Calculated properties

CsMgP (P4/nmm)
functional: DFT (PBEsol)
remark: doubtful: two programs disagree under PBEsol
lattice thermal conductivity in the c direction at room temperature: 1.010 W/(m·K)

In2Ga4AlN7 (Imm2)
functional: DFT (PBEsol)
bulk modulus B: 172 GPa

cubic In1 Mg1 Pd1 Ru1 (F-43m, cubic)
functional: HISS+SOC
calculated bandgap: 0.0 eV

tetragonal I4 Mg1 Rb2 (I4/mmm, tetragonal)
functional: r2SCAN meta-GGA
calculated bandgap: 3.2 eV

CaPdAu6 (I4/mmm)
functional: r2SCAN meta-GGA
volume per atom: 18 Å³/atom

tetragonal Ag1 Cs1 O4 Os1 (I-4, tetragonal), on the lattice of CsNaOsO4
functional: r2SCAN+D3(BJ)
remark: doubtful
static relative permittivity: 7

tetragonal B1 Hf1 In1 Ti2 (P4/mmm, tetragonal)
functional: BEEF-vdW
ΔEf: -0.3 eV per atom

tetragonal In1 Pt1 Rh1 Sc1 (I-4m2, tetragonal)
functional: DFT-LDA
near-Fermi-level density of states (DOS, window half-width ≈ 0.2 eV): 0.278 states/eV per atom
mean magnitude of the group velocity on the Fermi surface: 7.193 10⁵ m/s

rhombohedral Cs1 F6 Os1 (R-3, rhombohedral)
functional: AM05
net magnetization: 0.4 Bohr magnetons per atom

monoclinic P6 Si1 Sn5 (Cm, monoclinic)
functional: r2SCAN+rVV10
ΔEf: 0.0 eV per atom

tetragonal La1 N2 W1 (P4/mmm, tetragonal)
functional: DFT (PBEsol)
volume per atom: 14 Å³/atom

trigonal Hg2 Se1 Te1 (P3m1, trigonal), on the lattice of Cd2SeTe
functional: r2SCAN meta-GGA
avg. NN distance rNN: 2.723 angstrom
mean distance between the mercury site and the 4 closest atoms: 2.751 angstrom

tetragonal Cu1 Ga1 I4 (I-4, tetragonal), at 2 GPa
functional: DFT (PBEsol)
volume per atom: 31 Å³/atom
experimental value: Cu1 Ga1 I4 (I-4) at ambient pressure: volume 35.91 Å³/atom (diffraction)

rhombohedral La2 Sn1 Te1 (R-3m, rhombohedral)
functional: r2SCAN meta-GGA
ΔEf: -1.4 eV per atom

orthorhombic Al2 Ga1 Ir1 (Cmcm, orthorhombic), on the lattice of CoGaAl2
functional: r2SCAN meta-GGA
calculated bandgap: 0.0 eV

trigonal Sb2 Sn2 Te5 (P-3m1, trigonal)
functional: DFT-LDA
ΔEf: -0.2 eV per atom

monoclinic Al5 As3 P2 (Cm, monoclinic)
functional: HISS
calculated bandgap: 2.4 eV

monoclinic Ga2 In1 Se1 Te2 (Cm, monoclinic)
functional: MACE-MPA-0+D3(BJ) (machine-learned potential)
ΔEf: -0.3 eV per atom

tetragonal Be1 Hg2 Mg1 Te4 (I-4, tetragonal)
functional: HSE06 hybrid DFT
calculated density: 6.309 g/cc
avg. NN distance rNN: 2.596 angstrom
a-axis lattice constant: 6.285 angstrom
length of lattice vector c: 12.59 angstrom
mean distance between the beryllium site and the 4 closest atoms: 2.460 angstrom

orthorhombic Sb2 Sc3 Se1 (Immm, orthorhombic)
functional: HSEsol
calculated bandgap: 0.0 eV

Zr2S (P-3m1)
functional: HSE06 hybrid DFT
remark: without LO-TO splitting
highest-frequency Γ mode without LO–TO splitting: 372 cm⁻¹

LaGaTe2 (Pmc21)
functional: PET-OMat-S (machine-learned potential)
volume per atom: 30 Å³/atom

rhombohedral Nb3 Pt2 Ta3 (R32, rhombohedral)
functional: DFT (PBEsol)
elastic stiffness constant C44: 124.5 GPa
Poisson's ratio from the Hill-averaged bulk and shear moduli: 0.317
vL (polycrystal): 4.934 km/s
transverse wave speed cT in a polycrystalline solid: 2.555 km/s
Debye temperature derived from elastic moduli: 331.7 K

ZrAuPdAl (F-43m)
functional: DFT (PBEsol)
volume per atom: 17 Å³/atom